Calculated properties

crystal, symmetry, system, method, remark, result, experiment
D022 titanium trialuminide, -, -, PW91, -, cell volume per atom 16.0 A^3/atom, -
Si3C2Ge, P3m1, at 6 GPa, GGA-PBE, -, cell volume per atom 12.7 A^3/atom, -
monoclinic NaAgGeS3, P2_1, -, PET-MAD-S 1.6 (machine-learned potential), -, formation energy from the elements -0.65 eV per atom, -
ScMn2Sb2, P-3m1, -, GGA-PBE, -, average DOS within approximately ±0.2 eV of the Fermi level 0.704 states/eV per atom; maximum local spin moment 3.953 μ_B, -
PdCuAuSn, Pmm2, -1.2% biaxial strain in the (100) plane, GGA-PBE, -, calculated band gap 0.00 eV, -
trigonal Pb3HfZr2Se9, P3m1, -, PET-OMat-S (machine-learned potential), -, formation energy from the elements -0.86 eV per atom, -
tetragonal InAl2Sb3, I-4m2, -, GW (G0W0 from PBEsol), -, calculated band gap 1.44 eV, -
monoclinic ordered Hf0.5Ti0.5TaN2, P2/m, -, SCAN, doubtful: it includes the strain energy of another functional's geometry, formation energy from the elements -1.47 eV per atom, -
RhCu, P-6m2, -1% biaxial strain in the (0001) plane, CHGNet 0.3.0 (machine-learned potential), -, cell volume per atom 13.1 A^3/atom, -
trigonal Cr3TaCN3, P3m1, -, PET-MAD-S 1.6 (machine-learned potential), -, cell volume per atom 8.9 A^3/atom, -
trigonal Pb2Si6CGe7, P3m1, external pressure of 1 GPa, GGA-PBE, -, average DOS within approximately ±0.4 eV of the Fermi level 0.199 states/eV per atom, -
Hf2Ni2GeSi3, Pm, -, GGA-PBEsol, -, cell parameter a 6.010 Å; unit-cell edge length b 2.952 Å; unit-cell parameter c 6.701 Å; D_calc 8.817 g/cc; average nearest-neighbour interatomic distance 2.435 Å; angle between the a and c axes of the conventional cell 90.26 degrees, -
Mg3Al2N4, C2/c, "-2.25% biaxial strain in the (010) plane, other dimensions held", HSE06@PBE, -, calculated band gap 4.37 eV, -
Al7InN8, Cmmm, -, GGA-PBE, doubtful, harmonic mean of the directional hole effective masses 0.612 m0, -
Ge2Bi3SbTe8, -, "sheet, +3% biaxial strain in its plane", GGA-PBE, -, calculated band gap 0.65 eV, -
RbNaO, P4/nmm, -, GGA-PBEsol, -, lowest optical-branch frequency at the BZ center (negative for an imaginary mode) -104.1 cm⁻¹, -
orthorhombic ordered W0.5Mo0.5, Cmme, -, PW91, -, average DOS within approximately ±0.2 eV of the Fermi level 0.561 states/eV per atom; mean carrier speed at the Fermi energy 7.340 10⁵ m/s, -
Ti2TaWN4, P3m1, -3% biaxial strain in the (0001) plane, GGA-PBEsol, -, average DOS within approximately ±0.2 eV of the Fermi level 0.378 states/eV per atom; total energy per atom referenced to zero strain 46.22 meV per atom; average in-plane stress (tensile positive) -25.87 GPa, -
trigonal In2Al4N3Sb3, P3m1, -, r2SCAN+rVV10, -, cell volume per atom 18.6 A^3/atom, -
B11 ZrAg, P4/nmm, -, MACE-MPA-0 (machine-learned potential), doubtful: it relaxed to a cell whose proportions differ from the given one's by over 8%, cell volume per atom 20.1 A^3/atom, volume = 19.85 Å³/atom (diffraction)
hexagonal GeSi2C3, P6_3mc, -, GLLB-SC, -, harmonic mean of the directional hole effective masses 0.545 m0, -
hexagonal trilithium arsenide, P6/mmm, -, GW (G0W0 from PBE), -, calculated minimum vertical band gap 2.178 eV, -
rhombohedral barium tin tetrafluoride, R-3m, in the SrSnF4 lattice, GGA-PBEsol, -, calculated minimum vertical band gap 3.659 eV, -
Si3C5, -, "two-dimensional crystal, both in-plane lattice constants changed by -0.8%", GGA-PBE, doubtful, ionization potential (IP) 4.78 eV, -
rhombohedral ZrTaCSi, R3m, in the TiTaCSi lattice, GGA-PBEsol, -, calculated band gap 0.00 eV, -
trigonal YScGaN3, P3m1, -, PET-OMAD-S+D3(BJ) (machine-learned potential), -, stiffness matrix element C44 84.59 GPa; ν_H 0.303; isotropic aggregate V_P 7.203 km s⁻¹; aggregate shear-wave velocity V_S 3.828 km s⁻¹; Debye temperature from elastic constants 567.6 K, -
orthorhombic ordered Si0.5Ge0.5, Pmma, +1% biaxial (001) strain at constant perpendicular cell length, PET-OMat-S (machine-learned potential), -, lowest optical-branch frequency at the BZ center (negative for an imaginary mode) 104.7 cm⁻¹, -
orthorhombic NaLaHf2O6, Amm2, -, revPBE, doubtful: it includes the strain energy of another functional's geometry, formation energy from the elements -3.10 eV per atom, -
trigonal ordered Hg0.5Zn0.5Se0.5Te0.5, P3m1, -, PET-MAD-S 1.6 (machine-learned potential), without LO-TO splitting, highest optical phonon frequency at Γ 203 cm⁻¹, -
ZrSiS4, R-3m, -, PET-OMat-S (machine-learned potential), -, formation energy from the elements -0.50 eV per atom, -
hexagonal AlB5N6, P-62m, -, DFT-LDA, doubtful: it includes the strain energy of another functional's geometry, formation energy from the elements -1.37 eV per atom, -
Ca2TiZrO6, P4/mmm, at 4.5 GPa, GGA-PBEsol, doubtful, effective mass of electrons 0.63 m0, -